Simulation summary

Pb2CGe (space group R3m) by PBEsol -> average volume per atom 24.6 A^3/atom
Fe6Co (space group C2/m), -1.5% uniaxial strain along [001] by PBE -> mean density of states in a window of roughly ±0.2 eV centred on EF 0.749 states/eV per atom, near-EF spin polarization 22.82 %, largest atomic spin magnetic moment 2.452 μ_B, E_strained − E_unstrained 2.177 meV/atom, applied uniaxial stress (σ > 0 for tension) -4.231 GPa
Al6ScInN8 (space group R-3m), +2% biaxial strain in the (0001) plane, other dimensions held by PET-OMAD-S+D3(BJ) (machine-learned potential) -> E_strained − E_unstrained 14.54 meV/atom, mean in-plane normal stress in the tension-positive convention 12.28 GPa
Ni2CuAl3 (space group Pm, #6), biaxially strained by +1.5% in the (100) plane by MACE-MPA-0 (machine-learned potential) -> average volume per atom 13.1 A^3/atom
KLaSi4 (space group Pmmm, #47), biaxially strained by +1% in the (100) plane by RPBE+D3 -> mean density of states in a window of roughly ±0.2 eV centred on EF 0.442 states/eV per atom
NiBi2SnO6 (space group Cm, #8) by PBE (remark: not the ground state) -> average volume per atom 14.3 A^3/atom
KTaO3 (space group Pm-3m) by PBEsol (remark: without LO-TO splitting) -> highest optical phonon frequency at Γ 528 1/cm; vs lab value: highest zone-centre phonon 546 cm⁻¹ (single crystal, 300 K, hyper-Raman scattering)
InAlP2 (space group P-4m2), -0.5% biaxial strain in the (001) plane by PBEsol+D3 -> calculated bandgap energy 1.52 eV; vs lab value: In0.5Al0.5P (zincblende random alloy, F-43m): smallest direct gap 2.6 eV (film, low-temperature optical absorption)
TaNbO4 (space group Pmmm, #47) by MACE-MPA-0 (machine-learned potential) -> GH 74.58 GPa, Young's modulus E in the Hill approximation 201.9 GPa, ν (Hill average) 0.354, longitudinal sound velocity vl (polycrystalline) 6.539 km s⁻¹, transverse elastic wave velocity in the polycrystal 3.111 km s⁻¹, θD^el 453.4 K
MoGa4 (space group Immm, #71) by PBEsol (remark: doubtful) -> lattice constant a 3.883 Å
WTi2VO8 (space group C222), +2.4% uniaxial strain along [010] by PBE -> mean density of states in a window of roughly ±0.4 eV centred on EF 0.503 states/eV per atom, near-EF spin polarization 54.67 %, largest atomic spin magnetic moment 1.740 μ_B
Cd2Sn2S3Se (space group Cm, #8), at p = 4 GPa by PBEsol -> average volume per atom 21.2 A^3/atom
Ge4STe3 (space group Pm, #6) by optB88-vdW (remark: doubtful) -> electron band mass 0.22 m_e
HfGeS4 (space group Cmmm), at 1 GPa by PBE -> mean density of states in a window of roughly ±0.2 eV centred on EF 0.162 states/eV per atom
aluminum monoselenide (space group I4/mcm, #140) by r²SCAN -> crystal density 3.692 g/cm³, mean NN distance 2.548 Å, lattice constant a 7.957 Å, lattice constant c 6.021 Å, d_avg (Al site to first-shell neighbours) 3.017 Å
In4GaPAs4 (space group I4mm, #107), biaxially strained by +1.5% in the (001) plane by PET-OMat-S (machine-learned potential) -> average volume per atom 23.1 A^3/atom
Cs3KRb2Cl3Br3 (space group Cmm2, #35), biaxially strained by +2.4% in the (010) plane by PBE -> average volume per atom 37.5 A^3/atom
HfWN2 (space group P-6m2, #187) by LDA -> mean density of states in a window of roughly ±0.2 eV centred on EF 0.170 states/eV per atom, Fermi velocity averaged over the Fermi surface 2.686 10⁵ m/s, GH 220.8 GPa, Young's modulus E in the Hill approximation 546.4 GPa, C11 630.4 GPa, C12 211.8 GPa
TaMo4 (space group R-3m, #166) by PET-OMAD-S (machine-learned potential) -> average volume per atom 16.2 A^3/atom
Mn5Si3-type Zr5Si3 (space group P63/mcm) by LDA -> mean density of states in a window of roughly ±0.4 eV centred on EF 0.546 states/eV per atom
ScInSe2Te (space group R3m) by PBE+D3(BJ) -> E_form -0.94 eV atom⁻¹
lanthanum monotelluride (space group P6_3mc, #186) by PBEsol (remark: doubtful: it relaxed to a cell whose proportions differ from the given one's by over 8%) -> E_form -0.93 eV atom⁻¹; vs lab value: LaTe (Fm-3m): formation enthalpy -279.2 kJ/mol (298 K, Knudsen effusion mass spectrometry)
WSi2 (space group Fddd) by PET-OMat-S (machine-learned potential) -> ΔE (vs. P6422 phase) 315.3 meV/atom
Pt7NiGe4Si4 (space group Pm, #6), biaxially strained by +1% in the (001) plane by SevenNet-l3i5 (machine-learned potential) -> average volume per atom 15.9 A^3/atom
InHF2 (space group P4/mmm), -0.8% biaxial strain in the (001) plane by PBEsol+D3(BJ) -> electron band mass 0.29 m_e
Mg2PtPd (space group Fm-3m, #225) by rSCAN -> average volume per atom 15.5 A^3/atom
AgAuO (space group P4/mmm, #123), at p = 2.5 GPa by PW91 -> mean density of states in a window of roughly ±0.2 eV centred on EF 0.230 states/eV per atom, Fermi velocity averaged over the Fermi surface 7.676 10⁵ m/s
Sc2GaAlO6 (space group R3, #146) by MACE-MPA-0 (machine-learned potential) -> C44 83.16 GPa
Zn5STe4 (space group R3m) by LDA -> direction-averaged hole mass mh (harmonic mean) 0.193 m_e
Cd2HgS3 (space group P3m1, #156), biaxially strained by +2% in the (0001) plane by Stillinger-Weber (force field) -> E_strained − E_unstrained 7.783 meV/atom, mean in-plane normal stress in the tension-positive convention 2.451 GPa
Hf2TiVO8 (space group Cm, #8), biaxially strained by +3.6% in the (001) plane by MACE-MPA-0+D3(BJ) (machine-learned potential) -> E_strained − E_unstrained 22.60 meV/atom, mean in-plane normal stress in the tension-positive convention 6.657 GPa
Ti8C5 (space group R-3m, #166) by PBEsol (remark: doubtful: the average over energy may be far from the value at the Fermi level itself, and can even change the other way) -> mean density of states in a window of roughly ±0.4 eV centred on EF 0.490 states/eV per atom